1. iridium, at 10 GPa: rSCAN mean density of states in a window of roughly ±0.2 eV centred on E_F 0.859 states/eV per atom, average Fermi velocity 8.364 10⁵ m/s
2. MgSc4CdAl2 (R-3m), -1% biaxial strain in the (10-10) plane: LDA mean density of states in a window of roughly ±0.2 eV centred on E_F 0.716 states/eV per atom, strain energy 2.046 meV/atom, average of the two in-plane principal stresses (tension taken as positive) -1.708 GPa
3. MoVS4, two-dimensional structure, -1% uniaxial strain in its plane, at right angles to a shortest lattice vector: PBEsol mean density of states in a window of roughly ±0.2 eV centred on E_F 0.540 states/eV per atom, strain energy 1.129 meV/atom, in-plane uniaxial stress (+ tensile, − compressive) -1.105 N/m
4. ordered NiSi0.25Ge0.75 (Pm), +3.6% shear strain between [001] and [010]: optB88-vdW mean density of states in a window of roughly ±0.2 eV centred on E_F 0.320 states/eV per atom, strain energy 3.892 meV/atom, shear stress component 2.465 GPa
5. PbZrNAs (P3m1): PBEsol mean density of states in a window of roughly ±0.2 eV centred on E_F 0.406 states/eV per atom, average Fermi velocity 7.352 10⁵ m/s
6. zirconium monofluoride (Fm-3m), at 10 GPa: vdW-DF-cx mean density of states in a window of roughly ±0.2 eV centred on E_F 0.791 states/eV per atom, average Fermi velocity 5.683 10⁵ m/s
7. NbMoCo6 (P-6m2): PBE mean density of states in a window of roughly ±0.2 eV centred on E_F 0.825 states/eV per atom, spin polarisation of the electronic states near the Fermi level 5.88 %, maximum site-projected spin moment 0.424 μB
8. Hg3AsBi (Cmme): PBE mean density of states in a window of roughly ±0.2 eV centred on E_F 0.341 states/eV per atom
9. MgLi (Pm-3m), on the lattice of MgAg: PBE mean density of states in a window of roughly ±0.2 eV centred on E_F 0.393 states/eV per atom, average Fermi velocity 9.297 10⁵ m/s
10. LiMo3S6 (P-3m1): r2SCAN+rVV10 mean density of states in a window of roughly ±0.2 eV centred on E_F 0.530 states/eV per atom
11. HfZrTiN3 (Imm2), -0.8% biaxial strain in the (001) plane: PBE mean density of states in a window of roughly ±0.2 eV centred on E_F 0.391 states/eV per atom, strain energy 2.399 meV/atom, average of the two in-plane principal stresses (tension taken as positive) -4.159 GPa
12. ZrTiN2 (P4/mmm): WC mean density of states in a window of roughly ±0.2 eV centred on E_F 0.416 states/eV per atom, average Fermi velocity 7.338 10⁵ m/s
13. ZrN (P63/mmc), -1.5% biaxial strain in the (0001) plane: WC mean density of states in a window of roughly ±0.2 eV centred on E_F 0.280 states/eV per atom, strain energy 9.969 meV/atom, average of the two in-plane principal stresses (tension taken as positive) -8.977 GPa
14. face-centered cubic molybdenum: LDA mean density of states in a window of roughly ±0.2 eV centred on E_F 1.275 states/eV per atom, average Fermi velocity 5.382 10⁵ m/s
15. TiMoCN (R3m): optB88-vdW mean density of states in a window of roughly ±0.2 eV centred on E_F 0.400 states/eV per atom, average Fermi velocity 5.092 10⁵ m/s
16. Ta2HfN3 (P-6): LDA mean density of states in a window of roughly ±0.2 eV centred on E_F 0.225 states/eV per atom
17. TaNb2N3 (Amm2): PBE (remark: doubtful) mean density of states in a window of roughly ±0.2 eV centred on E_F 0.080 states/eV per atom
18. γ-TiCu (P4/nmm), at 15 GPa: r2SCAN mean density of states in a window of roughly ±0.2 eV centred on E_F 0.517 states/eV per atom, average Fermi velocity 4.294 10⁵ m/s
19. CuWO3 (Pm-3m): PBE mean density of states in a window of roughly ±0.2 eV centred on E_F 0.239 states/eV per atom, polycrystalline shear modulus in the Voigt-Reuss-Hill approximation 42.06 GPa, E_VRH 118.8 GPa, elastic constant C11 444.2 GPa, elastic constant C12 116.0 GPa, elastic constant C44 8.35 GPa
20. FeTaS4 (P-6m2): rev-vdW-DF2 mean density of states in a window of roughly ±0.2 eV centred on E_F 0.653 states/eV per atom, spin polarisation of the electronic states near the Fermi level -15.24 %, maximum site-projected spin moment 1.465 μB
21. Pb2CuCdO4 (P4/mmm): LDA mean density of states in a window of roughly ±0.2 eV centred on E_F 0.111 states/eV per atom
22. HfNbTi2Si4 (Pmmm), +0.75% biaxial strain in the (100) plane: PBEsol mean density of states in a window of roughly ±0.2 eV centred on E_F 0.559 states/eV per atom, strain energy 0.913 meV/atom, average of the two in-plane principal stresses (tension taken as positive) 1.505 GPa
23. HfMoS2Te2 (P3m1), +0.8% biaxial strain in the (0001) plane: PBEsol mean density of states in a window of roughly ±0.2 eV centred on E_F 0.391 states/eV per atom
24. O'3-sodium nickel oxide (C2/m): WC mean density of states in a window of roughly ±0.2 eV centred on E_F 0.160 states/eV per atom, average Fermi velocity 1.352 10⁵ m/s, spin polarisation of the electronic states near the Fermi level 92.67 %, maximum site-projected spin moment 0.727 μB; vs measured: ordered moment 1 μB (monoclinic Jahn-Teller distorted layered structure, powder, for Ni, neutron diffraction)
25. CSi3 (P3m1): PBEsol mean density of states in a window of roughly ±0.2 eV centred on E_F 0.224 states/eV per atom, average Fermi velocity 5.120 10⁵ m/s
26. ordered In0.5Al0.5P0.5Sb0.5 (R3m): r2SCAN+rVV10 mean density of states in a window of roughly ±0.2 eV centred on E_F 0.393 states/eV per atom
27. Ta2TiC3 (Immm): PBEsol mean density of states in a window of roughly ±0.2 eV centred on E_F 0.310 states/eV per atom
28. bismuth antimonide (P63/mmc): RPBE mean density of states in a window of roughly ±0.2 eV centred on E_F 0.412 states/eV per atom, average Fermi velocity 7.593 10⁵ m/s
29. TaMoN2 (P63/mmc), -1.5% biaxial strain in the (10-10) plane: PBE mean density of states in a window of roughly ±0.2 eV centred on E_F 0.273 states/eV per atom, strain energy 11.93 meV/atom, average of the two in-plane principal stresses (tension taken as positive) -12.07 GPa
30. Al2Cu (P4/mmm): WC mean density of states in a window of roughly ±0.2 eV centred on E_F 0.296 states/eV per atom, average Fermi velocity 10.20 10⁵ m/s
31. MoRh (R-3m), +2% biaxial strain in the (0001) plane: PBE mean density of states in a window of roughly ±0.2 eV centred on E_F 0.977 states/eV per atom, average Fermi velocity 5.586 10⁵ m/s, strain energy 19.31 meV/atom, average of the two in-plane principal stresses (tension taken as positive) 10.03 GPa
32. ZrZnP (P-62m): PBE mean density of states in a window of roughly ±0.2 eV centred on E_F 0.586 states/eV per atom